{"formula": "BaCd2Sn2", "sg": "I4/mmm, No. 139", "xc": "r2SCAN meta-GGA", "mean atomic volume [Å^3/atom]": 30}
{"formula": "K2TlLu3O6", "sg": "C2/m", "xc": "HSE06 hybrid DFT", "mean atomic volume [Å^3/atom]": 16}
{"formula": "Nb5Ge3B", "sg": "P63/mcm", "xc": "r2SCAN meta-GGA", "mean atomic volume [Å^3/atom]": 15}
{"formula": "MgCdB2O5", "sg": "Pc, No. 7", "xc": "r²SCANh", "mean atomic volume [Å^3/atom]": 10}
{"formula": "NaBF4", "sg": "Pmn21, No. 31", "xc": "r2SCAN meta-GGA", "mean atomic volume [Å^3/atom]": 12, "experiment": "NaBF4 (Cmcm): volume = 12.11 Å³/atom (diffraction)"}
{"formula": "MnHfTiO5", "sg": "Cmc21, No. 36", "xc": "GGA-PBE", "mean atomic volume [Å^3/atom]": 13}
{"formula": "Sc2H", "sg": "P-3m1, No. 164", "xc": "GGA-PBE", "mean atomic volume [Å^3/atom]": 17}
{"formula": "Ba2CrOsO6", "sg": "P63mc, No. 186", "xc": "r²SCAN+U", "mean atomic volume [Å^3/atom]": 14}
{"formula": "GdCBr", "sg": "C2/m, No. 12", "xc": "r²SCAN+rVV10", "mean atomic volume [Å^3/atom]": 22}
{"formula": "anti-Ruddlesden-Popper Sr4Sb2O", "xc": "r2SCAN meta-GGA", "mean atomic volume [Å^3/atom]": 31}
{"formula": "AlCr2WO8", "sg": "Imm2, No. 44", "xc": "PBE+U", "mean atomic volume [Å^3/atom]": 10}
{"formula": "LiGeBO4", "sg": "I-4", "xc": "r2SCAN meta-GGA", "mean atomic volume [Å^3/atom]": 10, "experiment": "volume = 9.99 Å³/atom (diffraction)"}
{"formula": "RbPO3", "sg": "P21/c", "xc": "r²SCAN+rVV10", "mean atomic volume [Å^3/atom]": 16, "experiment": "volume = 16.50 Å³/atom (diffraction)"}
{"formula": "bradleyite (Na3Mg(CO3)(PO4))", "xc": "PBE0", "mean atomic volume [Å^3/atom]": 12, "experiment": "volume = 11.58 Å³/atom (300 K, diffraction)"}
{"formula": "MnNb3N4", "sg": "Pm-3m, No. 221", "xc": "r2SCAN meta-GGA", "mean atomic volume [Å^3/atom]": 11}
{"formula": "CsMg6Se6Br", "sg": "Imm2, No. 44", "xc": "r²SCANh", "mean atomic volume [Å^3/atom]": 28}